Computed values

Compound; Symmetry; System; Theory; Remark; Result; observed
ZnTiNb₂O₈; C2/c, #15; -; r2SCAN+rVV10, without spin-orbit coupling, over all directions; -; effective mass of electrons 3.69 m₀; -
Cs₃La₃HgCd₂Se₉; Cmcm, #63; neutral selenium vacancy defect (Vac_Se), Se-rich; r2SCAN+rVV10; -; defect formation enthalpy ΔHf 2.0 eV; -
VMnFe₄Si₂; R3̄m, #166; -; r²SCAN; -; formation energy E_f of the most favorable swap defect between two different elements -0.07 eV; -
BaBi₂O₄; C2/m, #12; -; r²SCAN; -; "ρ_calc 6.82 g cm⁻³; signed distance to the hull of all other phases (positive above) -28 meV atom⁻¹; atomisation energy per atom 4.37 eV/atom"; -
Sc₂Zr₃N₄; Immm, #71; -; r²SCAN; -; magnetic moment 0.0 μB/atom; -
Fe₂Be₃B; R3̄m, #166; -; r²SCAN; -; magnetic moment 0.8 μB/atom; -
UNiRu₂; P4/mmm, #123; (112)-oriented surface; PET-MAD, on structures that it relaxed and DFT didn't; on (112), next to Ru; "dissociation barrier of adsorbed H₂ (MLIP, on MLIP-relaxed structures) 0.03 eV; energy of the H₂ dissociation transition state, optimised and evaluated with a machine-learned interatomic potential -0.61 eV"; -
Ca2PF; R-3m; -; HSE06; -; theoretical band gap Eg 2.0 eV; -
Ca₁₆OsSi₇O₃₂; Cm, #8; -; r²SCAN; -; magnetic moment 0.0 μB/atom; -
Ag₂CdSiTeSe₃; P1, #1; -; the study of doping limits (r2SCAN, against HSE06's band edges); -; "p-type doping limit above the VBM 0.38 eV; EC − EF at the n-type doping limit 0.49 eV; larger of the doping-limit offsets EC − E_lim(n) and E_lim(p) − EV 0.49 eV"; -
PtSbI; Pmmn, #59; (001)-oriented surface; r2SCAN+rVV10; -; WF 5.3 eV; -
ThNi₃Si₂; C2/m, #12; -; r²SCAN; the magnetic order is undecided; "maximum local magnetic moment 0.26 μB; μ_0M_s 0.00 T; magnitude of the spin polarization at the Fermi level 0.00 %; energy advantage of parallel spin alignment over the best alternative arrangement -3 meV per magnetic atom"; -
monoclinic Ga2S3; Cc; -; r2SCAN+rVV10; -; mean atomic volume 21 Å³/atom; volume = 21.34 Å³/atom (294 K, diffraction)
TaCoGe; Pnma; -; r²SCAN; -; formation energy from the elements -0.4 eV/atom; -
alpha-BiTaO₄; -; tin on the tantalum site (Sn_Ta); the study of a defect (r2SCAN, against HSE06's band edges, with one trapped carrier's self-interaction removed); -; defect formation enthalpy at mid-gap EF under the growth conditions most favourable to the defect 0.24 eV; -
NaSrFeF6; P212121; -; r2SCAN+U; -; incompressibility 42 GPa; -
LiScSeS; P3m1; -; r2SCAN+rVV10; -; "shear modulus G 16 GPa; modulus of elasticity 44 GPa"; -
CeTh₂O₆; Immm, #71; -; r²SCAN; -; mean atomic volume 14 Å³/atom; -
Ba₂Sc₂O₅; Pbam, #55; -; DD-RSH-CAM with spin-orbit coupling; -; theoretical band gap Eg 5.4 eV; -
NiBe8Ge3Si4P16; I-4; -; r²SCAN; -; formation energy from the elements -0.3 eV/atom; -
Ho₄Ga₃Ge; Pmm2, #25; -; r²SCAN; "4f moments left out; the magnetic order is undecided"; magnetic moment 0.1 μB/atom; -
Cr3C2; Cmcm; -; r2SCAN+rVV10; -; "shear modulus G 154 GPa; modulus of elasticity 382 GPa"; "Cr3C2 (Pnma): shear modulus = 182 GPa (polycrystal, ultrasonic interferometry); Cr3C2 (orthorhombic, Pnma): Young's modulus = 400 GPa (approximate value)"
Sb4Te3Se3; R3m; -; optB86b-vdW; -; "ρ_calc 6.15 g cm⁻³; signed distance to the hull of all other phases (positive above) 1 meV atom⁻¹"; -
stannite Ag₂CdGeSe₄; -; -; HSE06+D3; -; theoretical band gap Eg 1.0 eV; -
Mg₃ZrCu₈; P3m1, #156; (0001)-oriented surface; RPBE; on the Mg side of (0001), next to Cu and Mg; RPBE dissociative adsorption energy of H₂O (adjacent fragments) -1.02 eV; -
HfTa₅C₅; C2/m, #12; Ho in dilute solid solution; r²SCAN; -; "holmium heat of solution -0.12 eV; solution energy of Ho at the solubility limit 0.44 eV; Ho solute misfit volume ΔV 7.8 Å³"; -
Cu₃TiS₄; I4̄2m, #121; -; r2SCAN+rVV10; with most of the surface rearranged; "elongation of the equilibrium crystal habit 1; flatness of the Wulff polyhedron 1.06; mean specific surface energy of the Wulff polyhedron 0.61 J/m^2; E_f of a 5 nm nanoparticle -0.642 eV/atom; particle sphericity from the Wulff construction 0.95; contribution of {001} to the surface area of the equilibrium crystal shape (ECS) 13.9 %"; -
double perovskite Ba₂CoWO₆; -; neutral oxygen vacancy defect (Vac_O); r2SCAN+U; -; total magnetic moment difference (cell with one vacancy minus perfect cell) 0.00 μB; -
PtAsSe; Pbcn; (100) surface; r2SCAN+rVV10; -; "electron affinity χ from a semilocal functional 4.36 eV; ionisation energy I at the semilocal level 5.49 eV"; -
KTP-type KSnO(AsO₄); -; -; r²SCAN; -; "ρ_calc 4.18 g cm⁻³; signed distance to the hull of all other phases (positive above) -14 meV atom⁻¹; atomisation energy per atom 4.43 eV/atom"; -
orthorhombic Ta₃N₅; -; -; r²SCAN; -; "high-frequency dielectric constant ε∞ 9.41; frequency of the lowest Γ-point optical mode 87 cm-1; top of the phonon spectrum at Γ with the LO–TO correction applied 954 cm-1"; -
ReSeS; P1̄, #2; -; r2SCAN+rVV10; -; "ρ_calc 8.35 g cm⁻³; signed distance to the hull of all other phases (positive above) 24 meV atom⁻¹; atomisation energy per atom 5.14 eV/atom"; -